PBE+D3(BJ) run on CdBr2, sheet finished: CBM depth below vacuum = 3.69 eV
RPBE run on ordered Si0.5Ge0.25Sn0.25 in P3m1, under biaxial strain of +0.8% in the (11-20) plane finished: density of states within about 0.2 eV of the Fermi energy = 0.194 states/eV per atom
DFT-LDA run on ordered Sn0.5Si0.5O2 in C2/m, +2% (100) biaxial strain, out-of-plane dimension fixed finished: electron band mass = 0.53 m_e
MACE-MPA-0 (machine-learned potential) run on CaHgGeSe3 in P-6 (remark: without LO-TO splitting) finished: ω_max(Γ) = 272 cm-1
DFT (PBE) run on RuCo2Ni in Pmm2 finished: magnetic moment per atom = 0.95 μB per atom
MACE-MPA-0 (machine-learned potential) run on Ta4Co7Ge6 in Im-3m finished: bulk modulus = 200 GPa
DFT (PBEsol) run on Tl2MnGeTe4 in I-42m, under biaxial strain of -1.2% in the (001) plane finished: relative change in the (001) interplanar spacing = 0.823 %
DFT (PBEsol) run on ordered W0.2Mo0.8C in Amm2 finished: d_max from W to its first coordination shell = 2.179 Å
HSE06 hybrid DFT run on cubic BaTiO3 in Pm-3m, under biaxial strain of -0.75% in the (110) plane finished: computed lowest direct bandgap = 3.116 eV [experiment: unstrained BaTiO3 (Pm-3m): band gap = 3.41 eV (thermal gap from high-temperature equilibrium conductivity (above 600 C), conductivity minimum vs PO2)]
rigid-ion Morse (force field) run on SnGe2SiO8 in C2/m, +3% biaxial strain in the (001) plane finished: cell volume per atom = 10.1 Å³/atom
DFT (PBEsol) run on fcc Ir finished: density of states within about 0.2 eV of the Fermi energy = 0.886 states/eV per atom, mean carrier speed at the Fermi energy = 8.032 10⁵ m/s, modulus of rigidity (Hill average) = 253.5 GPa, Young's modulus E in the Hill approximation = 625.8 GPa, C11 = 659.0 GPa, C12 = 259.3 GPa [experiment: shear modulus = 210 GPa (fcc, 293 K), Young's modulus = 538 GPa (293 K), C11 = 590 GPa (fcc), C12 = 242 GPa (fcc, 298 K)]
DFT-LDA run on WReS2Se2 in P-6m2, under 4 GPa finished: cell volume per atom = 17.3 Å³/atom
DFT (PBEsol) run on Pb7S5Te2 in C2/m finished: lattice constant a = 14.21 Å, b-axis lattice constant = 4.288 Å, c-axis lattice parameter = 12.83 Å, D_calc = 7.969 g cm⁻³, average nearest-neighbor distance = 2.966 Å, angle β between the conventional lattice vectors a and c = 95.93 deg
PW91 run on FeS in F-43m (remark: doubtful: it includes the strain energy of another functional's geometry) finished: formation energy from the elements = -0.32 eV per atom [experiment: FeS (iron-rich pyrrhotite): formation enthalpy = -23.9 kcal/mol, or -0.518 eV/atom (298 K)]
DFT (PBEsol) run on Li4CaCdSi2 in R-3m finished: density of states within about 0.2 eV of the Fermi energy = 0.189 states/eV per atom, modulus of rigidity (Hill average) = 17.64 GPa, Young's modulus E in the Hill approximation = 46.70 GPa, C11 = 102.0 GPa, C12 = 18.72 GPa, C13 = 18.98 GPa
DFT (PBE) run on spinel MgGa2O4 in Fd-3m, under biaxial strain of -1% in the (001) plane finished: cell volume per atom = 10.9 Å³/atom
r2SCAN meta-GGA run on Ba2TiNbO6 in P4/mmm, +2% (001) biaxial strain, out-of-plane dimension fixed finished: computed energy gap = 0.00 eV
DFT (PBE) run on ordered W0.25Mo0.75S2, sheet finished: electron band mass = 0.41 m_e
MACE-MPA-0 (machine-learned potential) run on Zn3SSe2 in Cmc21 finished: cell volume per atom = 22.6 Å³/atom
MACE-MPA-0 (machine-learned potential) run on hcp Sc, under biaxial strain of +0.75% in the (10-10) plane finished: cell volume per atom = 24.6 Å³/atom [experiment: unstrained Sc (P63/mmc): volume = 25.00 Å³/atom (diffraction)]
DFT-LDA run on B4N3P in Imm2 finished: electron band mass = 0.32 m_e
PET-OMat-S (machine-learned potential) run on Zr3Cu in Pm-3m, under uniaxial strain of -1% in the [111] direction finished: E_strained − E_unstrained = 0.514 meV atom⁻¹, axial stress under uniaxial loading (tensile positive) = -0.837 GPa
DFT (PBE) run on Sn2ZrTiO6 in P4mm (remark: without LO-TO splitting) finished: ω_max(Γ) = 783 cm-1
WC run on ordered CdSe0.5Te0.5 in R3m finished: energy relative to the P3m1 phase = -2.18 meV atom⁻¹